FeCoLiO3 [C2] was studied in r2SCAN-L, where its calculated bandgap energy equals 0.38 eV. In experiments on AlMnGe (Cu2Sb type, P4/nmm), the ordered moment is 1.7 μB (for Mn, M(I) site). Within DFT (PBEsol), AlMnGe [Pmmn] (magnetic moments in a 90° spiral) is found to have a near-Fermi-level density of states (DOS, window half-width ≈ 0.4 eV) of 0.684 states/eV per atom, a largest local magnetic moment (spin contribution) of 1.745 μB and an energy relative to the ferromagnetically initialized state of 107.6 meV per Mn atom. As measured, C10H5F5Fe (P21/m) has a = 6.632, b = 10.479, c = 7.011 Å (single crystal, 100 K, single-crystal X-ray diffraction, on the paper's own axes). C10H5F5Fe [P2_1/m] (under an applied pressure of 2 GPa) was studied in HSE06+D3, where its lattice parameter a equals 6.508 Å, its b-axis lattice constant equals 9.777 Å, its D_calc equals 2.252 g/cm3, its average nearest-neighbor distance ⟨dNN⟩ equals 1.241 Å, its min. H–1NN distance equals 1.075 Å and its longest H bond length in the first coordination shell equals 1.076 Å. GaTi6Si [P-6m2] was studied in DFT (PBEsol), where its volume per atom equals 15.4 Å^3/atom. Within vdW-DF-C09, Tl3K2RbI6 [C2/m] is found to have an electron effective mass m* of 0.40 m_0. CF3I [Cmce] was studied in rVV10 (remark: doubtful: this method may have relaxed the cell to another structure than the given one), where its volume per atom equals 19.8 Å^3/atom. Within BEEF-vdW, Fe2C [I4/mcm] (under an applied pressure of 12 GPa) is found to have a volume per atom of 8.5 Å^3/atom. Al2CoFe [I4_1/amd] was studied in DFT-LDA, where its calculated bandgap energy equals 0.00 eV. Cd3AuSr2 [Imm2] was studied in r2SCAN meta-GGA, where its near-Fermi-level density of states (DOS, window half-width ≈ 0.2 eV) equals 0.639 states/eV per atom. Ru2Pt7 [P-31m] was studied in AM05, where its volume per atom equals 14.5 Å^3/atom. Ga4InP2As3 [Imm2] ([010] axis strained uniaxially by -1%) was studied in PET-OMat-S (machine-learned potential), where its volume per atom equals 23.5 Å^3/atom. Hf2Ge [I4/mcm] ((110) in-plane biaxial strain of -1.6%) was studied in SevenNet-l3i5 (machine-learned potential), where its volume per atom equals 19.1 Å^3/atom. C8H8O2S2 [P-1] was studied in r2SCAN+D3(BJ), where its electron effective mass m* equals 3.21 m_0. Hf2AgN3 [P-3m1] was studied in HSE06 hybrid DFT, where its electron effective mass m* equals 0.54 m_0. Within r2SCAN meta-GGA, Zn3MgHg2S6 [Pm] is found to have an average distance from the Hg site to its 4 nearest neighbors of 2.532 Å. RuRbS2 [C2/c] (under an applied pressure of 1.5 GPa) was studied in TM (remark: doubtful: the average over energy may be far from the value at the Fermi level itself, and can even change the other way), where its near-Fermi-level density of states (DOS, window half-width ≈ 0.2 eV) equals 0.720 states/eV per atom. Fe3Ta2Zr [P4/mmm] ((001) in-plane biaxial strain of -1.2%) was studied in AM05, where its volume per atom equals 14.2 Å^3/atom. InSrBaSbO6 [F-43m] was studied in SevenNet-0 (machine-learned potential), where its volume per atom equals 14.4 Å^3/atom. In2NiO4 [Imma] was studied in HSE06 hybrid DFT, where its largest local magnetic moment (spin contribution) equals 1.717 μB. Within PET-OMat-S (machine-learned potential), Li2Ba2AsBi [P-6m2] (remark: without LO-TO splitting) is found to have a top zone-centre optical mode of 348 cm^-1. VCsN2 [Fd-3m] was studied in PET-MAD-S 1.6 (machine-learned potential), where its polycrystalline longitudinal sound velocity equals 5.958 km/s, its S-wave velocity of the polycrystalline material equals 3.185 km/s and its elastic Debye temperature θD equals 404.2 K. Ce2Ru2Al2C [C2/m] (-0.5% uniaxial strain along [100]) was studied in r2SCAN meta-GGA, where its calculated bandgap energy equals 0.00 eV. Within BEEF-vdW, PbIn2C [P6_3/mmc] is found to have a volume per atom of 22.4 Å^3/atom. Within mTASK, Mg4SSe3 [Amm2] (+3.6% biaxial strain in the (001) plane, other dimensions held) is found to have a harmonic mean of the directional hole effective masses of 0.863 m_0.